DFT results

We ran DFT (PBEsol) on ordered Mg0.5Cd0.5S0.5Se0.5 [No. 156] (-0.5% (0001) biaxial strain) (remark: without LO-TO splitting) and found that its highest Γ-point phonon frequency is 315 1/cm.
We ran r2SCAN meta-GGA on ordered AgCl0.75Br0.25 [No. 121] (uniaxial [001] strain of +0.75%) (remark: without LO-TO splitting) and found that its highest Γ-point phonon frequency is 196 1/cm.
When VZnBr4 [No. 12] (lattice fixed to that of VCdBr4) is calculated with r2SCAN+D3(BJ) (remark: without LO-TO splitting), the highest Γ-point phonon frequency is 229 1/cm.
We ran PET-OMAD-S (machine-learned potential) on HfGeO4 [Pmmm] (remark: without LO-TO splitting) and found that its highest Γ-point phonon frequency is 875 1/cm.
When CoB [No. 194] (lattice fixed to that of PtB) is calculated with r2SCAN meta-GGA (remark: without LO-TO splitting), the highest Γ-point phonon frequency is 633 1/cm.
When rhombohedral InSe (at 4.5 gigapascals) is calculated with r2SCAN+D3(BJ) (remark: without LO-TO splitting), the highest Γ-point phonon frequency is 248 1/cm. Measurements on InSe (gamma (layered), R3m) at ambient pressure find a highest zone-centre phonon of 227 cm⁻¹ (Raman).
We ran r2SCAN meta-GGA on PbGe2Te3 [No. 8] (-1% (001) biaxial strain) (remark: without LO-TO splitting) and found that its highest Γ-point phonon frequency is 154 1/cm.
When Ge3Te4 [No. 166] is calculated with r2SCAN+rVV10 (remark: without LO-TO splitting), the highest Γ-point phonon frequency is 203 1/cm.
When theta-Al2O3 [C2/m] (-1.5% uniaxial strain along [010], other dimensions held) is calculated with DFT (PBEsol) (remark: without LO-TO splitting), the highest Γ-point phonon frequency is 825 1/cm. Measurements on unstrained Al2O3 (corundum, R-3c) find a highest zone-centre phonon of 751 cm⁻¹ (ceramic, Raman backscattering).
We ran MACE-MPA-0 (machine-learned potential) on ScHfRuPt [F-43m] (remark: without LO-TO splitting) and found that its highest Γ-point phonon frequency is 232 1/cm.
When Hf2PdSi2 [No. 71] is calculated with HSEsol (remark: without LO-TO splitting), the highest Γ-point phonon frequency is 468 1/cm.
We ran rev-vdW-DF2 on LaPtGe2Sn [I4mm] (remark: without LO-TO splitting) and found that its highest Γ-point phonon frequency is 217 1/cm.